{"compound": "Al", "space_group": "Fm-3m", "method": "EAM (force field)", "volume [Å³ per atom]": 16.6, "experimental value": "volume = 16.60 Å³/atom (diffraction)"}
{"compound": "MoHfN2", "space_group": "P-6m2, No. 187", "method": "PBEsol", "elastic Debye temperature [K]": 612.5}
{"compound": "GeSi2C2Sn", "space_group": "Cm, No. 8", "system": "(100)-plane biaxial strain: +0.75%", "method": "PBEsol", "volume [Å³ per atom]": 15.3}
{"compound": "TaTiC2", "space_group": "R-3m, No. 166", "method": "PBEsol", "density of states within about 0.2 eV of the Fermi level [states/eV per atom]": 0.297, "mean Fermi velocity [10⁵ m/s]": 6.729, "Drude plasma energy (mean over directions) [eV]": 6.181, "Drude plasma energy (in the basal plane) [eV]": 6.129, "Drude plasma energy (along c) [eV]": 6.284, "resistivity times mean free path, ρλ (mean over directions) [10⁻¹⁶ Ω m²]": 9.378}
{"compound": "Al4Ta3C6", "space_group": "R-3m", "method": "PET-OMAD-S (machine-learned potential)", "lowest optical phonon at the zone centre (negative if imaginary) [cm⁻¹]": 79.69}
{"compound": "Y2Ba3S6", "space_group": "I4/mmm, No. 139", "method": "PBE", "energy of formation [eV per atom]": -2.12}
{"compound": "CrSr3N3", "space_group": "P6_3/m, No. 176", "system": "under an applied pressure of 10 GPa", "method": "vdW-DF-cx", "volume [Å³ per atom]": 17.0}
{"compound": "LiPF6", "space_group": "R-3", "method": "PBEsol", "lattice constant a [Å]": 4.916, "lattice constant c [Å]": 12.67, "density [g/cm³]": 2.854, "mean distance to the nearest neighbour [Å]": 1.677, "experimental value": "a = 4.932, c = 12.658 Å (single crystal, single-crystal XRD), density = 2.84 g/cm³"}
{"compound": "Zr2LaNaO6", "space_group": "P4/mmm, No. 123", "system": "under an applied pressure of 12 GPa", "method": "PBE", "volume [Å³ per atom]": 13.2}
{"compound": "Hg2CdMg2Te5", "space_group": "I-4m2, No. 119", "system": "(110)-plane biaxial strain: +3%", "method": "PBE", "hole mass (harmonic mean over directions) [m_e]": 0.148}
{"compound": "Cu3Ge", "space_group": "P-6m2, No. 187", "system": "+1.5% biaxial strain in (0001), no Poisson relaxation", "method": "PBEsol", "remark": "doubtful", "energy relative to the unstrained cell [meV/atom]": 4.879}
{"compound": "TaSi4C5", "space_group": "P3m1", "method": "rev-vdW-DF2", "density of states within about 0.2 eV of the Fermi level [states/eV per atom]": 0.278}
{"compound": "NiCoSi4", "space_group": "P4/mmm, No. 123", "method": "PBEsol", "remark": "without LO-TO splitting", "top optical phonon [cm⁻¹]": 432}
{"compound": "L12 FePt3", "method": "MACE-MPA-0 (machine-learned potential)", "remark": "not the ground state; without LO-TO splitting", "top optical phonon [cm⁻¹]": 184}
{"compound": "NiPtFe2", "space_group": "Cmmm, No. 65", "method": "PBEsol", "volume [Å³ per atom]": 12.3}
{"compound": "3R-MoSe2", "method": "rev-vdW-DF2", "lowest optical phonon at the zone centre (negative if imaginary) [cm⁻¹]": 165.1}